1. Cs2ThBr5I (space group I4mm): HSE06 hybrid DFT computed maximum gap around the Fermi energy 4.859 eV, computed gap between the highest occupied and lowest unoccupied levels 4.859 eV
2. Zr3GeO8 (space group I-42m): optB86b-vdW computed maximum gap around the Fermi energy 4.093 eV, computed gap between the highest occupied and lowest unoccupied levels 4.093 eV
3. ordered Ga0.75Al0.25P0.25As0.75 (space group P3m1), substitutional sulfur impurity at the phosphorus site (S_{P}), 1 in 4: GAM (remark: doubtful) computed maximum gap around the Fermi energy 0.429 eV
4. ordered In0.25Ga0.5Al0.25As (space group I-4): DSH computed maximum gap around the Fermi energy 1.643 eV, computed gap between the highest occupied and lowest unoccupied levels 1.643 eV
5. ordered Cd0.5Zn0.5S0.75Se0.25 (space group Amm2): HSE06 hybrid DFT computed maximum gap around the Fermi energy 2.063 eV, computed gap between the highest occupied and lowest unoccupied levels 2.063 eV
6. potassium hexaiodoplatinate (K2PtI6) (space group P4/mnc): HSE06 hybrid DFT computed maximum gap around the Fermi energy 1.512 eV, computed gap between the highest occupied and lowest unoccupied levels 1.512 eV; vs experiment: optical gap = 1.36 eV (powder)
7. Al4GaB7P12 (space group P3m1), far pair: MS2 computed maximum gap around the Fermi energy 0.564 eV, computed gap between the highest occupied and lowest unoccupied levels 0.564 eV
8. MgPb7Se8 (space group C2/m), substitutional antimony impurity at the selenium site (Sb_{Se}) (site 4 of 4), 12.5% Sb: optB86b-vdW computed maximum gap around the Fermi energy 0.225 eV, computed gap between the highest occupied and lowest unoccupied levels 0.000 eV
9. CaSn2S4 (space group Ama2): rSCAN computed maximum gap around the Fermi energy 1.708 eV, computed gap between the highest occupied and lowest unoccupied levels 1.708 eV
10. Sr4BiBr5 (space group C2/m), neutral vacant bromine site (Va_{Br}) (site 2 of 3), 30-atom cell: HSE06 hybrid DFT computed maximum gap around the Fermi energy 0.782 eV, computed gap between the highest occupied and lowest unoccupied levels 0.782 eV, cell spin magnetic moment 1 Bohr magnetons, max. atomic spin moment ms 0.034 Bohr magnetons
11. Na2AgTlF6 (space group R3): HSE06 hybrid DFT (remark: doubtful) computed maximum gap around the Fermi energy 2.701 eV
12. MgZn7O8 (space group Cm), neutral Zn vacancy (site 6 of 7), 32-atom cell: HSE06 hybrid DFT computed maximum gap around the Fermi energy 1.866 eV, computed gap between the highest occupied and lowest unoccupied levels 0.339 eV, cell spin magnetic moment 2 Bohr magnetons, max. atomic spin moment ms 0.520 Bohr magnetons
13. In2Ga3P5 (space group C2), neutral P vacancy (site 1 of 3), 30-atom cell: HSE06 hybrid DFT computed maximum gap around the Fermi energy 1.314 eV, computed gap between the highest occupied and lowest unoccupied levels 0.000 eV; vs experiment: Ga0.6In0.4P (alloy, F-43m): band gap = 1.85 eV (approximate, 30-35 nm film made by In ion implantation into GaP(111) and annealing)
14. Hg2Zn4STe5 (space group Cm), neutral mercury-on-zinc antisite defect (Hg_{Zn}) (site 4 of 4), 36-atom cell: HSE06 hybrid DFT computed maximum gap around the Fermi energy 1.024 eV, computed gap between the highest occupied and lowest unoccupied levels 1.024 eV
15. sodium orthogermanate (Na4GeO4) (space group P-1), substitutional sulfur impurity at the oxygen site (S_{O}) (site 2 of 4), 1 in 16: HSEsol computed maximum gap around the Fermi energy 4.136 eV, computed gap between the highest occupied and lowest unoccupied levels 4.136 eV
16. ordered MgZr0.5Ti0.5N2 (space group P2/m), substitutional silicon impurity at the nitrogen site (Si_{N}) (next to 3 Mg, 1 Ti and 2 Zr), 1 in 16: HSE06 hybrid DFT computed maximum gap around the Fermi energy 0.513 eV, computed gap between the highest occupied and lowest unoccupied levels 0.000 eV
17. pyrite-type tin dioxide, substitutional cobalt impurity at the tin site (Co_{Sn}), 1 in 8: DFT (PBEsol) (remark: doubtful) computed maximum gap around the Fermi energy 0.565 eV; vs experiment: undoped SnO2 (rutile, P42/mnm): band gap = 3.5 eV
18. RbPb2Br5 (space group I4/mcm), neutral F interstitial, 32-atom cell: HSE06 hybrid DFT computed maximum gap around the Fermi energy 3.570 eV, computed gap between the highest occupied and lowest unoccupied levels 0.000 eV; vs experiment: undoped RbPb2Br5 (I4/mcm): optical gap = 3.42 eV (polarized optical absorption edge)
19. hafnium silicate (HfSiO4) (space group I41/amd), substitutional ruthenium impurity at the hafnium site (Ru_{Hf}), 1 in 8: DD-r²SCANH (remark: doubtful) computed maximum gap around the Fermi energy 4.282 eV; vs experiment: undoped HfSiO4 (amorphous): band gap = 6.0 eV
20. magnesium orthosilicate (Mg2SiO4) (space group P-3m1), substitutional tin impurity at the silicon site (Sn_{Si}), 12.5% Sn: HSE06 hybrid DFT computed maximum gap around the Fermi energy 5.760 eV, computed gap between the highest occupied and lowest unoccupied levels 5.760 eV; vs experiment: undoped Mg2SiO4 (forsterite, Pnma): optical gap = 7.5 eV (single crystal, onset of absorption, possibly excitonic, band gap may be higher, optical transmission)
21. Ca2RuAgO6 (space group R3): HISS computed maximum gap around the Fermi energy 1.857 eV, computed gap between the highest occupied and lowest unoccupied levels 1.857 eV, max. atomic spin moment ms 1.749 Bohr magnetons
22. palmierite-type Ba3Nb2O8 (space group R-3m), substitutional hydrogen impurity at the oxygen site (H_{O}) (2-fold site), 1 in 16: r2SCAN meta-GGA computed maximum gap around the Fermi energy 4.147 eV, computed gap between the highest occupied and lowest unoccupied levels 0.000 eV
23. rhombohedral LaGaO3 (space group R-3c): HSE06 hybrid DFT computed maximum gap around the Fermi energy 5.443 eV, computed gap between the highest occupied and lowest unoccupied levels 5.443 eV; vs experiment: LaGaO3 (orthorhombic perovskite, Pnma): band gap = 4.4 eV
24. Pb2AuI7 (space group P-1), neutral vacant iodine site (Va_{I}) (site 4 of 4), 30-atom cell: HSE06 hybrid DFT (remark: doubtful) computed maximum gap around the Fermi energy 1.241 eV
25. t-zirconia, substitutional palladium impurity at the zirconium site (Pd_{Zr}), 1 in 16: r2SCAN meta-GGA computed maximum gap around the Fermi energy 2.197 eV, computed gap between the highest occupied and lowest unoccupied levels 2.197 eV; vs experiment: undoped ZrO2 (tetragonal, P42/nmc): band gap = 5.8 eV
26. Sr3CaIrO6 (space group R-3c), F substituting for O, 1 in 24: HISS computed maximum gap around the Fermi energy 2.308 eV, computed gap between the highest occupied and lowest unoccupied levels 2.230 eV, cell spin magnetic moment 3 Bohr magnetons, max. atomic spin moment ms 0.617 Bohr magnetons
27. TlMnAsI6 (space group P312), neutral interstitial manganese (Mn_{i}), 27-atom cell: HSE06 hybrid DFT computed maximum gap around the Fermi energy 1.918 eV, computed gap between the highest occupied and lowest unoccupied levels 1.918 eV, cell spin magnetic moment 20 Bohr magnetons, max. atomic spin moment ms 4.683 Bohr magnetons
28. cubic gallium nitride, substitutional scandium impurity at the gallium site (Sc_{Ga}), 1 in 16: DFT (PBEsol) computed maximum gap around the Fermi energy 1.911 eV, computed gap between the highest occupied and lowest unoccupied levels 1.911 eV; vs experiment: undoped GaN (zincblende, F-43m): band gap = 3.3 eV (0 K)
29. Pb2CdSe2Te (space group P-3m1), neutral vacant lead site (Va_{Pb}), 24-atom cell: HSE12 computed maximum gap around the Fermi energy 1.206 eV, computed gap between the highest occupied and lowest unoccupied levels 0.154 eV
30. Pb3O4 (space group Pbam), Ga substituting for Pb (site 2 of 2), 1 in 12: HSE06 hybrid DFT computed maximum gap around the Fermi energy 1.508 eV, computed gap between the highest occupied and lowest unoccupied levels 0.000 eV; vs experiment: undoped Pb3O4 (red lead, P42/mbc): band gap = 2.14 eV
31. O1-NiO2 (space group P-3m1), Si substituting for Ni, 1 in 9: rVV10 computed maximum gap around the Fermi energy 0.804 eV, computed gap between the highest occupied and lowest unoccupied levels 0.804 eV
32. InGa2Al3As6 (space group R3), P substituting for As (site 2 of 4), 1 in 24: DD-RSH-CAM+SOC computed maximum gap around the Fermi energy 1.681 eV, computed gap between the highest occupied and lowest unoccupied levels 1.681 eV